First-principles data

Within r2SCAN meta-GGA, a Fe_Ni center in NiPdPt₂Si₄ (Pm, #6) (substitution level 1/4) (remark: doubtful: it includes the strain energy of another functional's geometry) is found to have a substitution energy of 0.35 eV.
the CuPt-ordered Ga₂PAs(112̄0) surface (5.9-Å-thick slab) was studied in PBE+D3(BJ), where its surface energy equals 0.93 J/m2.
Within r2SCAN meta-GGA, Al₃InN₂AsP (Pm, #6) (remark: doubtful: it includes the strain energy of another functional's geometry) is found to have a formation energy of -0.63 eV/atom.
SnPbSr₄Ba₂O₂ (P4̄m2, #115) was studied in PBE+D3, where its energy of mixing from Sr6PbSnO2 and Ba6PbSnO2 in the P4/mmm structure equals 26.82 meV/atom.
LiCo2S2O2 (Cm) was studied in PW91, where its density of states within about 0.4 eV of the Fermi level equals 0.602 states/eV per atom.
A neutral Hf-on-Sn antisite (site 2 of 2) in HfSn2GeO8 (Cmm2) (24-atom cell, from the pure elements) was studied in r2SCAN meta-GGA (remark: doubtful: it includes the strain energy of another functional's geometry), where its formation energy equals -5.75 eV.
Within DFT (PBE), a V_Ge× center (next to 3 Ge and 1 Si) in Ge₂Si (C2/m, #12) (Ge-rich limit, 36-atom supercell under +0.5% (001) biaxial strain ({311} of the parent cubic lattice)) (remark: doubtful: it includes the strain energy of another functional's geometry) is found to have a formation energy of 2.24 eV.
Nb₆O₃SiC₂ (C2, #5) was studied in r2SCAN meta-GGA, where its formation energy equals -1.03 eV/atom.
Within WC, the germanium-I(111) surface (13.1-Å-thick slab passivated with hydrogen) is found to have a theoretical band gap of 0.33 eV.
A neutral Fe vacancy (site 6 of 6) in Fe9CoPt2 (P2/m) (24-atom cell) was studied in r2SCAN meta-GGA (remark: doubtful: a label or description may not fit the structure that was computed), where its mean outward shift of the defect site's first shell of neighbours equals -0.024 Å.
Li₂AgNaS₂ (P4̄m2, #115) was studied in DFT (PBE), where its energy of mixing from NaLiS and AgLiS in the F-43m structure equals 3.276 meV/atom.
Within DFT (PBE), the orthorhombic magnesium germanium nitride(100) surface (13.9-Å-thick slab) is found to have a surface energy of 1.59 J/m2.
the Zr₂Au(001) surface (I4/mmm, #139) (17.1-Å-thick slab) was studied in DFT-LDA, where its density of states within about 0.2 eV of the Fermi level equals 1.022 states/eV per atom.
Within DFT (PBE), the (11-20) surface of CdHgSTe (R3m) (6.7 Å film) is found to have an electron affinity of 4.44 eV.
Within DFT (PBEsol), Cd₂SrAs₂ (P3̄m1, #164) is found to have a lattice constant a of 4.441 Å, a lattice constant c of 7.337 Å, a density of 6.125 g/cm³, a mean distance to the nearest neighbour of 2.797 Å and a shortest distance between two atoms of 2.710 Å. Measurements on it find a = 4.46, c = 7.42 Å.
Within HSE06 hybrid DFT, zinc-blende AlAs (F-43m) is found to have a theoretical band gap of 2.18 eV. In experiments on it, the band gap is 2.15 eV (300 K).
Within DFT (PBEsol), a B_Si center in alpha-cristobalite silica (substitution level 1/8) is found to have a net spin moment of the cell of 1 μB and a largest spin moment on one atom of 0.191 μB.
Within r2SCAN meta-GGA, a Nb_Ti center in TiHfB₄ (P6/mmm, #191) (substitution level 1/4) is found to have a substitution energy of 0.85 eV.
Within DFT (PBE), an Al_In center in GaInAu (F4̄3m, #216) (substitution level 1/8) (remark: doubtful) is found to have a density of states within about 0.4 eV of the Fermi level of 0.297 states/eV per atom.
A V_Nb× center in NbTiCN (R3m, #160) (28-site supercell) was studied in DFT (PBE), where its density of states within about 0.4 eV of the Fermi level equals 0.296 states/eV per atom.
Within DFT-LDA, a nanosheet of manganese phosphorus trisulfide (MnPS₃) (C2/m, #12) (2 layers thick) (remark: not the ground state) is found to have a largest spin moment on one atom of 4.101 μB.
The (112̄0) facet of melonite (nickel ditelluride) (7.7-Å-thick slab) was studied in DFT (PBE), where its mean distance to the nearest neighbour equals 2.503 Å, its distance between the film's outermost nuclei equals 6.014 Å and its shortest distance between two atoms equals 2.489 Å.
A Ta_Nb center in SnNbS₂Se₂ (P3m1, #156) (substitution level 1/4) was studied in rev-vdW-DF2, where its density of states within about 0.4 eV of the Fermi level equals 0.366 states/eV per atom.
A Sc_Nb center (site 2 of 2) in NbSiC₂ (P3m1, #156) (substitution level 1/8) was studied in DFT (PBE), where its density of states within about 0.4 eV of the Fermi level equals 0.327 states/eV per atom.